DFT results

GGA-PBEsol gives HfZrS2Se2 (P1) (P1 order with 67% unlike pairs) a volume of 29.8 Å³/atom.
GGA-PBEsol gives AlB2-type yttrium diboride (P6/mmm, hexagonal) (-3% axial strain along [112̄0] at fixed cross-section) (remark: without LO-TO splitting) a top optical phonon of 691 cm-1.
SevenNet-0+D3(BJ) (machine-learned potential) predicts that BiSbSTe₂ (R3m, rhombohedral) has a volume of 29.8 Å³/atom.
PET-OMat-S (machine-learned potential) predicts that C14 ScFe₂ (biaxially strained by -1% in the (0001) plane) has an energy relative to the unstrained cell of 1.532 meV/atom and a mean in-plane stress, positive in tension of -1.782 GPa.
r²SCAN predicts that HfOS (F-43m) (remark: doubtful: it includes the strain energy of another functional's geometry) has an energy of formation of -2.05 eV/atom.
LDA gives lead(II) selenide (Cmcm, orthorhombic) an energy of formation of -0.49 eV/atom. In the lab, PbSe (Fm-3m) shows a formation enthalpy of -23.9 kcal/mol (298 K).
PBE+D3(BJ) predicts that MoReS2Se2 (Cm) (-0.8% biaxial strain in the (100) plane) has a lattice constant a of 12.57 Å, a lattice constant b of 3.146 Å, a lattice constant c of 5.510 Å, a density of 7.772 g/cm³, a mean distance to the nearest neighbour of 2.426 Å and a shortest distance from Mo to its first shell of neighbours of 2.392 Å.
LAK gives Sr₂NbPbO₆ (P4/mmm, tetragonal) (remark: doubtful: it includes the strain energy of another functional's geometry) an energy of formation of -2.49 eV/atom.
HSE gives LiAgS (F4̄3m, cubic) a theoretical smallest direct gap of 1.643 eV.
GGA-PBE gives MgPdO₂ (Pmna, orthorhombic) a mean electron mass of 0.45 m_e.
PET-OMat-S (machine-learned potential) predicts that Mo₃B (Cmcm, orthorhombic) has an energy of formation of -0.18 eV/atom.
r²SCAN predicts that B6P5As (Cm) has a volume of 12.0 Å³/atom.
GFN1-xTB (tight binding) gives Ga3PAs2 (Imm2) a volume of 23.5 Å³/atom.
PET-OMAD-S (machine-learned potential) predicts that ordered Na₂Mg₀.₅Cd₀.₅ (I422, tetragonal) has a volume of 30.7 Å³/atom.
r²SCAN gives cubic caesium germanium chloride a volume of 29.2 Å³/atom.
PET-MAD-S 1.6 (machine-learned potential) predicts that PbZnSe₂ (R3̄m, rhombohedral) has an elastic constant C44 of 26.17 GPa, a Poisson's ratio (Hill average) of 0.349, a longitudinal speed of sound in a polycrystal of 3.459 km/s, a transverse speed of sound in a polycrystal of 1.667 km/s and an elastic Debye temperature of 194.3 K.
r²SCAN gives CsCu₂Br₃ (Cmcm, orthorhombic) (uniaxial strain ∥ [010]: +1%) a volume of 29.5 Å³/atom. Measurements on unstrained CsCu2Br3 (Cmcm) find a volume of 29.52 Å³/atom (diffraction).
PBE+D3(BJ) gives HfSn₃S₇Se (Pm, monoclinic) (uniaxial strain ∥ [100]: +1%) a longest distance from S to its first shell of neighbours of 2.712 Å and a mean transverse strain of -0.249 %.
GGA-PBEsol predicts that NaBiO₂ (P6₃/mmc, hexagonal) (in the AgBiO₂ lattice) has a theoretical band gap of 0.26 eV.
GGA-PBE predicts that Sr₂HfMnO₆ (P4/mmm, tetragonal) (uniaxial strain ∥ [100]: +3%) (remark: not the ground state; doubtful) has a density of states within about 0.2 eV of the Fermi level of 0.183 states/eV per atom and a spin polarisation near the Fermi level of 81.27 %.
revPBE predicts that TiW (Cmmm, orthorhombic) has a density of states within about 0.2 eV of the Fermi level of 1.401 states/eV per atom and a mean Fermi velocity of 3.958 10⁵ m/s.
MACE-MPA-0 (machine-learned potential) predicts that B2 CaHg has a shear modulus (Hill average) of 17.95 GPa, a Young's modulus (Hill average) of 45.13 GPa, an elastic constant C11 of 50.81 GPa, an elastic constant C12 of 21.02 GPa, an elastic constant C44 of 20.34 GPa and a Poisson's ratio (Hill average) of 0.257.
GGA-PBEsol gives ordered Ge₂.₅Si₀.₅N₄ (I4̄, tetragonal) (biaxially strained by -2.4% in the (001) plane) an energy relative to the unstrained cell of 10.05 meV/atom and a mean in-plane stress, positive in tension of -5.909 GPa.
vdW-DF-cx gives hexagonal close-packed zinc (under 6 GPa pressure) a density of states within about 0.2 eV of the Fermi level of 0.169 states/eV per atom and a mean Fermi velocity of 14.59 10⁵ m/s.